{"compound": "Zr4N3", "space_group": "R-3m, rhombohedral", "method": "PET-MAD-S 1.6 (machine-learned potential)", "volume [Å³ per atom]": 14}
{"compound": "Ta2Mo9", "space_group": "C2/m, monoclinic", "method": "vdW-DF3-opt2", "remark": "doubtful: it includes the strain energy of another functional's geometry", "formation energy [eV per atom]": -0.1}
{"compound": "C10H10O4Se2", "space_group": "P-1, triclinic", "method": "rVV10", "formation energy [eV per atom]": -0.4}
{"compound": "Te3As4", "space_group": "R-3m, rhombohedral", "method": "r2SCAN+D3(BJ)", "remark": "doubtful: the k-mesh, or the interpolation on it, may be too coarse", "density of states within about 0.4 eV of the Fermi level [states/eV per atom]": 0.195}
{"compound": "antimony(V) chloride", "space_group": "P2_1/c, monoclinic", "method": "r2SCAN+D3(BJ)", "electron effective mass [electron masses]": 1.07}
{"compound": "Ca2ZrTaO6", "space_group": "Fm-3m", "method": "SevenNet-l3i5 (machine-learned potential)", "volume [Å³ per atom]": 14}
{"compound": "InCuAl2O4", "space_group": "P-6m2, hexagonal", "method": "LAK", "remark": "doubtful: the gap is so narrow that the bands may be crossed or inverted", "theoretical band gap [eV]": 0.1}
{"compound": "alpha-mercury(II) sulfide", "method": "r2SCAN+D3(BJ)", "lattice constant c [Å]": 9.556, "density [g/cm³]": 7.997, "mean distance to the nearest neighbour [Å]": 2.388, "experimental value": "a = 4.149, c = 9.495 Å (cinnabar, 298 K, X-ray diffraction), density 8.1 g/cm³ (trigonal, red, 293 K)"}
{"compound": "Li2LaRuO6", "space_group": "Fm-3m, cubic", "method": "BEEF-vdW", "remark": "without LO-TO splitting", "highest zone-center phonon [cm⁻¹]": 783}
{"compound": "NiGeO3", "space_group": "R32, rhombohedral", "system": "ordering with R32 symmetry, 88% of pairs unlike", "method": "PBEsol", "remark": "not the ground state", "magnetic moment [μB per atom]": 0.4}
{"compound": "In3Al3P2Sb3As", "space_group": "P1, triclinic", "method": "PBEsol", "theoretical band gap [eV]": 0.4}
{"compound": "AlGa3Te3Se", "space_group": "Cm, monoclinic", "system": "(001) in-plane biaxial strain of +1%", "method": "rev-vdW-DF2", "energy relative to the unstrained cell [meV/atom]": 1.423, "mean in-plane stress, positive in tension [GPa]": 0.835}
{"compound": "V9Nb2", "space_group": "C2/m, monoclinic", "method": "r2SCAN", "density of states within about 0.4 eV of the Fermi level [states/eV per atom]": 1.529}
{"compound": "Zn2SbTi3O8", "space_group": "R-3m, rhombohedral", "system": "(10-10) in-plane biaxial strain of -1%", "method": "PBEsol+DMFT", "largest lasting moment of a d shell in the paramagnet [μB]": 0.353, "largest instantaneous moment of a d shell [μB]": 1.348, "mass enhancement of the quasiparticles": 1.602}
{"compound": "δ-Al3Ni2", "method": "HSE06", "theoretical band gap [eV]": 0.0}
{"compound": "Pb3Mg3S2Se4", "space_group": "P-3m1, trigonal", "method": "LDA", "electron effective mass [electron masses]": 0.38}
{"compound": "MgSc2HfN4", "space_group": "P2/m, monoclinic", "method": "HSE06", "theoretical band gap [eV]": 0.8}
{"compound": "Pt2In3", "space_group": "P-3m1, trigonal", "method": "PBEsol", "bulk modulus [GPa]": 129}
{"compound": "dichromium phosphide", "space_group": "Fm-3m, cubic", "method": "HSE06", "remark": "doubtful", "volume [Å³ per atom]": 15, "experimental value": "Cr2P (Imm2): volume 12.10 Å³/atom (diffraction)"}
{"compound": "Ga5Al2P4Sb3", "space_group": "R3m", "system": "-1.2% biaxial strain in the (10-10) plane", "method": "r2SCAN", "volume [Å³ per atom]": 24}
{"compound": "Ni3S", "space_group": "C2/m, monoclinic", "method": "r2SCAN", "density of states within about 0.2 eV of the Fermi level [states/eV per atom]": 0.925}
{"compound": "AuIn2", "space_group": "Fm-3m, cubic", "method": "r2SCAN", "remark": "doubtful: the k-mesh, or the interpolation on it, may be too coarse", "density of states within about 0.2 eV of the Fermi level [states/eV per atom]": 0.330, "mean Fermi velocity [10⁵ m/s]": 12.17}
{"compound": "Sr3NiO4", "space_group": "R-3c", "method": "MACE-MPA-0 (machine-learned potential)", "bulk modulus [GPa]": 84}
{"compound": "VNi2Si3", "space_group": "R3m, rhombohedral", "method": "RPA@r2SCAN", "formation energy [eV per atom]": -0.3}
{"compound": "W3MoSe4Te4", "space_group": "Cm, monoclinic", "system": "uniaxial [100] strain of +1%", "method": "r2SCAN+D3(BJ)", "volume [Å³ per atom]": 23}
{"compound": "Au2InSn", "space_group": "P4/mmm, tetragonal", "system": "with the lattice vectors of Au2AgSn", "method": "LDA", "remark": "doubtful", "mean Fermi velocity [10⁵ m/s]": 8.907}
{"compound": "BaSn", "space_group": "R-3m", "method": "HSE12s", "remark": "doubtful", "density of states within about 0.2 eV of the Fermi level [states/eV per atom]": 0.565, "mean Fermi velocity [10⁵ m/s]": 7.073}
{"compound": "digallium pentatelluride", "space_group": "I4/m, tetragonal", "system": "uniaxial [100] strain of +1%", "method": "GW (G0W0@HSE06)", "theoretical band gap [eV]": 1.9, "experimental value": "Ga2Te5 (I4/m): smallest direct gap 1.36 eV (film, optical absorption corrected for scattering)"}
{"compound": "Ti2Mn2Co2AlGe", "space_group": "P-4m2, tetragonal", "method": "PBEsol", "magnetic moment [μB per atom]": 0.1}
{"compound": "elemental antimony", "space_group": "Im-3m, cubic", "system": "pressure: 2 GPa", "method": "r2SCAN", "volume [Å³ per atom]": 26, "experimental value": "Sb (R-3m) at ambient pressure: volume 30.21 Å³/atom (299 K, diffraction)"}
{"compound": "Ti2Nb2WRu3", "space_group": "P4mm, tetragonal", "method": "PBEsol", "elastic constant C44 [GPa]": 64.19, "Poisson's ratio (Hill average)": 0.345, "longitudinal speed of sound in a polycrystal [km/s]": 5.726, "transverse speed of sound in a polycrystal [km/s]": 2.782, "elastic Debye temperature [K]": 376.2}
{"compound": "manganese monoselenide", "space_group": "P-3m1, trigonal", "system": "(0001) in-plane biaxial strain of -1%", "method": "r2SCAN", "magnetic moment [μB per atom]": 0.0}